Computed values

We ran DFT (r2SCAN) on rhombohedral VInC2 [R3m] and found that its computed minimum direct band gap is 1.343 eV.
We ran DFT (r2SCAN) on hexagonal CdS [P63/mmc] (-1% [11-20] uniaxial strain) and found that its computed minimum direct band gap is 1.135 eV. Experimentally, unstrained CdS (wurtzite, P63mc) has a band gap of 2.5 eV (bulk).
We ran DFT (r2SCAN) on AlB3N4 [Imm2] and found that its computed minimum direct band gap is 3.471 eV.
When trigonal B2NP [P3m1] ((11-20) in-plane biaxial strain of +2%) is calculated with DFT (r2SCAN), the computed minimum direct band gap is 0.702 eV.
We ran DFT-PBE on tetragonal Hf2ZnSrO6 [P4/mmm] and found that its computed minimum direct band gap is 0.639 eV.
When orthorhombic WSSe [Imm2] is calculated with GFN1-xTB (tight binding), the computed minimum direct band gap is 1.800 eV. Experimentally, WSSe (alloy, P63/mmc) has an optical gap of 1.77 eV (1 layer, micro-photoluminescence peak).
We ran hybrid DFT (HSE06) on cubic CaF2 [Fm-3m] and found that its computed minimum direct band gap is 9.407 eV. Experiment gives it a smallest direct gap of 12.1 eV (far-UV reflectance).
We ran DFT (r2SCAN) on YScGaN3 [P3m1] and found that its computed minimum direct band gap is 2.227 eV.
When rhombohedral CdK2Se2O6 [R-3m] ((0001) in-plane biaxial strain of +0.5%) is calculated with DFT-PBEsol, the computed minimum direct band gap is 3.699 eV.
When trigonal Ag2As2SnS6 [P-3] is calculated with hybrid DFT (HSE06), the computed minimum direct band gap is 1.263 eV.
We ran hybrid DFT (HSE06) on rhombohedral HgMgSeTe [R3m] and found that its computed minimum direct band gap is 1.022 eV.
We ran HSE06@PBE on cubic ordered Ga0.75Al0.25N [P-43m] ((110) in-plane biaxial strain of +1%) and found that its computed minimum direct band gap is 3.650 eV. As measured, Ga0.75Al0.25N (alloy, P63mc) has a band gap of 3.95 eV (film, 106 nm, 300 K, spectroscopic ellipsometry).